DFT results

formula, symmetry, system, theory, result, measured
Zn2SSe, "P3m1, No. 156", +1% biaxial strain in the (0001) plane, DFT (PBE), unit-cell edge length a 3.985 angstrom; c-axis length 6.444 angstrom; ρ 4.530 g/cm^3; nearest-neighbor distance averaged over all atoms 2.399 angstrom; shortest Se–X distance (X in the first shell) 2.462 angstrom; distance from selenium to the furthest atom in its first coordination sphere 2.489 angstrom, -
Mg2CdHgTe4, "Cm, No. 8", +0.75% biaxial strain in the (001) plane, DFT (PBEsol), unit-cell edge length a 15.31 angstrom; b 4.630 angstrom; c-axis length 7.840 angstrom; ρ 5.305 g/cm^3; nearest-neighbor distance averaged over all atoms 2.799 angstrom; shortest Te–X distance (X in the first shell) 2.790 angstrom, -
VHf2IrO8, "Imm2, No. 44", at 10 GPa, r2SCAN meta-GGA, unit-cell edge length a 6.608 angstrom; b 6.541 angstrom; ρ 9.223 g/cm^3; nearest-neighbor distance averaged over all atoms 1.927 angstrom; mean bond length between the Hf site and its 6 nearest neighbours 2.050 angstrom, -
MgZn3S2Se2, "P3m1, No. 156", at 2 GPa, DFT (PBEsol), unit-cell edge length a 3.899 angstrom; c-axis length 12.77 angstrom; ρ 4.371 g/cm^3; nearest-neighbor distance averaged over all atoms 2.346 angstrom; shortest Mg–X distance (X in the first shell) 2.394 angstrom; distance from magnesium to the furthest atom in its first coordination sphere 2.547 angstrom, -
TaNbCo4, P-6m2, no spin, DFT (PBEsol), unit-cell edge length a 4.694 angstrom; c-axis length 7.658 angstrom; ρ 11.58 g/cm^3; nearest-neighbor distance averaged over all atoms 2.471 angstrom, -
CoI2, "R-3m, No. 166", at 3 GPa, rev-vdW-DF2, unit-cell edge length a 3.776 angstrom; c-axis length 17.92 angstrom; ρ 7.039 g/cm^3; nearest-neighbor distance averaged over all atoms 2.617 angstrom; mean bond length between the Co site and its 6 nearest neighbours 2.617 angstrom, "CoI2 (alpha, P-3m1) at ambient pressure: density = 5.584 g/cm³ (298 K)"
TaNb3As2P2, "Pmm2, No. 25", -2.4% biaxial strain in the (001) plane, r2SCAN meta-GGA, unit-cell edge length a 3.307 angstrom; b 3.315 angstrom; c-axis length 11.89 angstrom; ρ 8.555 g/cm^3; nearest-neighbor distance averaged over all atoms 2.544 angstrom; shortest P–X distance (X in the first shell) 2.522 angstrom, -
WMoS4, -, "nanosheet, +1.5% uniaxial strain in its plane, at right angles to a shortest lattice vector", DFT (PBE), unit-cell edge length a 3.179 angstrom; b 5.611 angstrom; nearest-neighbor distance averaged over all atoms 2.418 angstrom; vertical distance between the top and bottom atoms 3.121 angstrom; shortest S–X distance (X in the first shell) 2.416 angstrom; distance from sulfur to the furthest atom in its first coordination sphere 2.437 angstrom, -
CdZn5S6, "P3m1, No. 156", +1.5% biaxial strain in the (0001) plane, DFT (PBEsol), unit-cell edge length a 3.885 angstrom; c-axis length 18.80 angstrom; ρ 4.270 g/cm^3; nearest-neighbor distance averaged over all atoms 2.341 angstrom; shortest Zn–X distance (X in the first shell) 2.318 angstrom; distance from zinc to the furthest atom in its first coordination sphere 2.358 angstrom, -
rhombohedral BiFeO3, -, +1.5% biaxial strain in the (0001) plane, r2SCAN meta-GGA, unit-cell edge length a 5.658 angstrom; c-axis length 13.71 angstrom; ρ 8.199 g/cm^3; nearest-neighbor distance averaged over all atoms 2.021 angstrom; shortest Bi–X distance (X in the first shell) 2.275 angstrom; distance from bismuth to the furthest atom in its first coordination sphere 2.540 angstrom, "unstrained BiFeO3 (R3c): density = 8.39 g/cm³ (polycrystal, X-ray); unstrained BiFeO3 (R3c): a = 5.564, c = 13.835 Å (296 K, diffraction)"
Ge3Si3N8, "P-6, No. 174", -0.75% biaxial strain in the (0001) plane, DFT (PBEsol), unit-cell edge length a 7.804 angstrom; c-axis length 3.017 angstrom; ρ 4.322 g/cm^3; nearest-neighbor distance averaged over all atoms 1.766 angstrom; shortest Ge–X distance (X in the first shell) 1.829 angstrom; distance from germanium to the furthest atom in its first coordination sphere 1.858 angstrom, -
TaW2Mo2C5, "P3m1, No. 156", P3m1 order with 7% unlike pairs, r2SCAN meta-GGA, unit-cell edge length a 2.934 angstrom; c-axis length 14.20 angstrom; ρ 12.56 g/cm^3; nearest-neighbor distance averaged over all atoms 2.194 angstrom, -
Ir2PtNiSi4, "Pm, No. 6", -2% biaxial strain in the (100) plane, r2SCAN meta-GGA, unit-cell edge length a 5.465 angstrom; b 3.405 angstrom; c-axis length 5.861 angstrom; ρ 11.43 g/cm^3; nearest-neighbor distance averaged over all atoms 2.358 angstrom; shortest Ir–X distance (X in the first shell) 2.340 angstrom, -
GeSi2C2Sn, "P3m1, No. 156", +0.8% uniaxial strain along [11-20], DFT (PBEsol), unit-cell edge length a 3.483 angstrom; c-axis length 17.54 angstrom; ρ 4.867 g/cm^3; nearest-neighbor distance averaged over all atoms 2.036 angstrom; shortest C–X distance (X in the first shell) 1.863 angstrom; distance from carbon to the furthest atom in its first coordination sphere 2.172 angstrom, -
BaCaHfZrO6, "Pmmm, No. 47", at 6 GPa, DFT (PBEsol), unit-cell edge length a 4.078 angstrom; b 5.773 angstrom; c-axis length 5.779 angstrom; ρ 6.629 g/cm^3; nearest-neighbor distance averaged over all atoms 2.202 angstrom; shortest Hf–X distance (X in the first shell) 2.033 angstrom, -
W2Mo2S3Se5, "Pm, No. 6", -, PBE+D3(BJ), "unit-cell edge length a 5.586 angstrom; b 3.229 angstrom; c-axis length 12.56 angstrom; ρ 7.701 g/cm^3; nearest-neighbor distance averaged over all atoms 2.455 angstrom; ∠(a, c) of the conventional cell 90.39 deg", -
BaCaNb2O6, "P4/mmm, No. 123", at 10 GPa, r2SCAN meta-GGA, unit-cell edge length a 3.986 angstrom; c-axis length 7.958 angstrom; ρ 6.031 g/cm^3; nearest-neighbor distance averaged over all atoms 2.141 angstrom, -
AgCuGa2Se4, "I-4, No. 82", at 3 GPa, DFT (PBEsol), unit-cell edge length a 5.664 angstrom; c-axis length 11.04 angstrom; ρ 5.876 g/cm^3; nearest-neighbor distance averaged over all atoms 2.401 angstrom; shortest Ag–X distance (X in the first shell) 2.540 angstrom; distance from silver to the furthest atom in its first coordination sphere 2.540 angstrom, -
HfWTi2O8, "Pmm2, No. 25", -0.75% biaxial strain in the (001) plane, DFT (PBEsol), unit-cell edge length a 3.931 angstrom; b 6.333 angstrom; c-axis length 8.323 angstrom; ρ 4.697 g/cm^3; nearest-neighbor distance averaged over all atoms 1.884 angstrom; shortest Ti–X distance (X in the first shell) 1.782 angstrom, -
HfSnS4, R-3m, -, DFT (PBE), unit-cell edge length a 4.457 angstrom; c-axis length 23.34 angstrom; ρ 5.278 g/cm^3; nearest-neighbor distance averaged over all atoms 2.665 angstrom; minimum Sn–neighbor distance d_min 2.867 angstrom, -
Fe3Pt4Ni5, "Amm2, No. 38", +4.5% biaxial strain in the (010) plane, DFT (PBEsol), unit-cell edge length a 3.832 angstrom; b 15.11 angstrom; c-axis length 5.433 angstrom; ρ 13.10 g/cm^3; nearest-neighbor distance averaged over all atoms 2.498 angstrom; shortest Ni–X distance (X in the first shell) 2.455 angstrom, -
Zr2PbSi, "Pmn2_1, No. 31", -, DFT (PBE), unit-cell edge length a 3.963 angstrom; b 7.571 angstrom; c-axis length 5.746 angstrom; ρ 8.048 g/cm^3; nearest-neighbor distance averaged over all atoms 2.762 angstrom, -
WMoS3Te, "Imm2, No. 44", -1.5% biaxial strain in the (010) plane, PBE+D3(BJ), unit-cell edge length a 3.187 angstrom; b 25.82 angstrom; c-axis length 5.475 angstrom; ρ 7.426 g/cm^3; nearest-neighbor distance averaged over all atoms 2.446 angstrom; shortest Mo–X distance (X in the first shell) 2.396 angstrom, -
Be2YNbSi2, "P-3m1, No. 164", +1% biaxial strain in the (0001) plane, DFT (PBEsol), unit-cell edge length a 3.760 angstrom; c-axis length 7.267 angstrom; ρ 4.778 g/cm^3; nearest-neighbor distance averaged over all atoms 2.382 angstrom; shortest Y–X distance (X in the first shell) 2.916 angstrom; distance from yttrium to the furthest atom in its first coordination sphere 2.992 angstrom, -
PbSn, I-4m2, at 2 GPa, DFT (PBE), unit-cell edge length a 6.028 angstrom; c-axis length 3.258 angstrom; ρ 9.140 g/cm^3; nearest-neighbor distance averaged over all atoms 3.122 angstrom; shortest Pb–X distance (X in the first shell) 3.122 angstrom; distance from lead to the furthest atom in its first coordination sphere 3.258 angstrom, -
Cu2NCl, P-4m2, -, DFT (PBE), unit-cell edge length a 3.150 angstrom; c-axis length 6.084 angstrom; ρ 4.855 g/cm^3; nearest-neighbor distance averaged over all atoms 2.070 angstrom, -
Cd6S3Se2Te, "P31m, No. 157", +1.5% uniaxial strain along [1-100], DFT (PBE), unit-cell edge length a 7.584 angstrom; c-axis length 7.068 angstrom; ρ 5.037 g/cm^3; nearest-neighbor distance averaged over all atoms 2.617 angstrom; shortest Cd–X distance (X in the first shell) 2.573 angstrom; distance from cadmium to the furthest atom in its first coordination sphere 2.848 angstrom, -
MnPtTe2, "P-3m1, No. 164", -0.75% uniaxial strain along [11-20], DFT (PBE), unit-cell edge length a 4.310 angstrom; c-axis length 5.552 angstrom; ρ 9.474 g/cm^3; nearest-neighbor distance averaged over all atoms 2.797 angstrom; shortest Mn–X distance (X in the first shell) 2.776 angstrom; distance from manganese to the furthest atom in its first coordination sphere 2.827 angstrom, -
HgFeF5, "C2/c, No. 15", -, PBE+U, "unit-cell edge length a 9.090 angstrom; b 6.818 angstrom; c-axis length 7.838 angstrom; ∠(a, c) of the conventional cell 115.2 deg", -
ZnSnO3, "C2/m, No. 12", +2% uniaxial strain along [010], DFT (PBEsol), unit-cell edge length a 12.74 angstrom; b 3.305 angstrom; c-axis length 6.051 angstrom; ρ 6.241 g/cm^3; nearest-neighbor distance averaged over all atoms 1.964 angstrom; shortest O–X distance (X in the first shell) 1.922 angstrom, -
W2S3Te, "P3m1, No. 156", +1% uniaxial strain along [1-100], rev-vdW-DF2, unit-cell edge length a 3.279 angstrom; c-axis length 12.79 angstrom; ρ 8.296 g/cm^3; nearest-neighbor distance averaged over all atoms 2.477 angstrom; shortest Te–X distance (X in the first shell) 2.715 angstrom; distance from tellurium to the furthest atom in its first coordination sphere 2.722 angstrom, -
Al4P2AsSb, "Pmm2, No. 25", -2% biaxial strain in the (010) plane, DFT (PBEsol), unit-cell edge length a 3.944 angstrom; b 8.175 angstrom; c-axis length 5.568 angstrom; ρ 3.391 g/cm^3; nearest-neighbor distance averaged over all atoms 2.411 angstrom; shortest Al–X distance (X in the first shell) 2.373 angstrom, -